{"formula": "tetragonal LiHg2In", "sg": "P4/mmm", "xc": "r²SCAN+rVV10", "calculated density [g/cm^3]": 10.38, "decomposition energy ΔE_d (compound minus competing phases) [meV per atom]": 18, "cohesive energy [eV per atom]": 1.64, "density of states at the Fermi energy [per eV per atom]": 0.32}
{"formula": "orthorhombic BeAl2O4 (beryllium aluminium oxide)", "sg": "Pnma", "case": "temperature: 300, bands: hse06, carriers: holes, doping: 19", "observed": "band gap 9.0 eV (chrysoberyl, single crystal)", "xc": "derived from HSE06 and from r²SCAN's bands fitted to HSE06's (with spin-orbit coupling)", "theoretical E_g (with SOC) [eV]": 8.33}
{"formula": "leiteite zinc metaarsenite", "xc": "r²SCAN, averaged at 300 K", "mean hole effective mass m_h* [m0]": 3.63}
{"formula": "cubic LiPtCuSi", "sg": "F-43m", "xc": "r2SCAN", "calculated density [g/cm^3]": 9.56, "cohesive energy [eV per atom]": 4.41, "density of states at the Fermi energy [per eV per atom]": 0.31}
{"formula": "monoclinic Li4WO5", "sg": "Cm", "xc": "r²SCAN+U", "calculated density [g/cm^3]": 5.57}
{"formula": "trigonal Rb3RhH6", "sg": "P-3m1", "xc": "HSE06", "theoretical direct band gap [eV]": 3.26}
{"formula": "monoclinic SmSbO4 (samarium orthoantimonate)", "sg": "P2_1/c", "xc": "r2SCAN", "static dielectric constant": 14.7}
{"formula": "PbBiTeI3", "sg": "P3m1", "xc": "vdW-DF3-opt2", "theoretical band gap [eV]": 1.22}
{"formula": "tetragonal BaPdCuSb2", "sg": "I-4m2", "xc": "r²SCAN+rVV10", "magnetization M [μB per atom]": 0.00}
{"formula": "hexagonal NaRhO2", "sg": "P6_3/mmc", "case": "temperature: 300", "xc": "Boltzmann equation in PET-MAD (on a structure that the potential relaxed and DFT didn't)", "direction-averaged lattice thermal conductivity at 300 K from the phonon BTE with a machine-learning interatomic potential [W/(m·K)]": 32.60, "phonon thermal conductivity in the direction of highest conductivity at 300 K from Boltzmann transport calculations with an ML potential [W/(m·K)]": 44.70, "lowest principal lattice thermal conductivity (LTC) at 300 K from a phonon BTE calculation with a machine learning potential (MLP) [W/(m·K)]": 8.50, "MLIP-based Boltzmann-transport lattice thermal conductivity anisotropy (highest/lowest direction) at 300 K": 5.27, "orientation-averaged phonon thermal conductivity at 300 K excluding phonon-isotope scattering (BTE with MLIP force constants) [W/(m·K)]": 32.60, "mean frequency-normalised phonon linewidth at 300 K from MLIP-based Boltzmann transport [%]": 1.2}
{"formula": "CrO2H", "sg": "R-3m", "observed": "CrO2H (bracewellite, Pnma): density 4.47 g/cm³ (single crystal)", "xc": "r²SCAN+U", "calculated density [g/cm^3]": 4.15, "decomposition energy ΔE_d (compound minus competing phases) [meV per atom]": 15}
{"formula": "tetragonal NaTl2NbTe4", "sg": "I-42m", "xc": "r²SCAN+rVV10", "calculated density [g/cm^3]": 6.33, "decomposition energy ΔE_d (compound minus competing phases) [meV per atom]": 45, "cohesive energy [eV per atom]": 3.34}
{"formula": "BaHfAs2", "sg": "P63/mmc", "xc": "r²SCAN+rVV10, from the optical spectrum", "plasma frequency of the Drude term [eV]": 1.98}
{"formula": "tetragonal Tc2ZnSi2", "sg": "I4/mmm", "xc": "r2SCAN", "calculated density [g/cm^3]": 7.94, "cohesive energy [eV per atom]": 5.03, "density of states at the Fermi energy [per eV per atom]": 0.609}
{"formula": "Sc2SnN", "sg": "P63/mmc", "xc": "r2SCAN", "cell volume per atom [Å³/atom]": 16.9}
{"formula": "rhombohedral BaSiF6 (barium fluosilicate)", "sg": "R-3m", "observed": "volume 13.08 Å³/atom (diffraction)", "xc": "r²SCAN, at 300 K with vibrations", "vibrationally corrected r²SCAN volume at 300 K [Å³/atom]": 13.33}
{"formula": "tetragonal MgAl2SiAs4", "sg": "I-42m", "xc": "r²SCAN+rVV10", "calculated density [g/cm^3]": 3.67, "cohesive energy [eV per atom]": 3.80}
{"formula": "orthorhombic KCuTiS3", "sg": "Pnma", "xc": "r2SCAN", "calculated density [g/cm^3]": 3.31, "decomposition energy ΔE_d (compound minus competing phases) [meV per atom]": -5, "cohesive energy [eV per atom]": 4.36}
{"formula": "MgAl2As2S4", "sg": "P-3m1", "case": "temperature: 300", "xc": "Boltzmann equation in r²SCAN+rVV10", "directionally averaged lattice thermal conductivity κ_L at 300 K from the r2SCAN phonon BTE [W/(m·K)]": 21.23, "worst-direction phonon thermal conductivity k_ph at 300 K (Boltzmann transport, r2SCAN) [W/(m·K)]": 0.95, "maximum-to-minimum directional phonon thermal conductivity ratio at 300 K from vdW-corrected r²SCAN": 33.1, "mean phonon Γ/ω (r2SCAN+vdW, 300 K) [%]": 0.9, "coherence fraction κ_C/(κ_P + κ_C) at 300 K from r2SCAN BTE calculations [%]": 0.0}
{"formula": "K2ZnTe2", "sg": "Ibam", "case": "temperature: 300, mass of: Te, mass: 16.0", "xc": "Boltzmann equation in r²SCAN, with Te's mass set to 16", "share of κ_lat due to interband phonon tunnelling at 300 K (r2SCAN, Boltzmann equation, mass substitution on one element) [%]": 8, "Γ_4ph/Γ_total of heat-carrying phonons at 300 K (r2SCAN, BTE, mass of one element changed) [%]": 11, "mean free path above which phonons carry half of the heat at 300 K (Boltzmann transport equation, r²SCAN, altered mass for one element) [nm]": 24.5}
{"formula": "monoclinic KYSiS4", "sg": "P2_1", "xc": "r²SCAN+rVV10", "cell volume per atom [Å³/atom]": 24.1}
{"formula": "tetragonal Ca2PdH4", "sg": "I4/mmm", "xc": "r²SCAN+rVV10, from the Fermi surface", "mean intraband plasma frequency [eV]": 4.53}
{"formula": "Ni2BeSi", "sg": "Fm-3m", "xc": "r2SCAN", "E_f [eV per atom]": -0.52}
{"formula": "PdAl", "sg": "P213", "xc": "r²SCAN+rVV10", "magnetization M [μB per atom]": 0.00}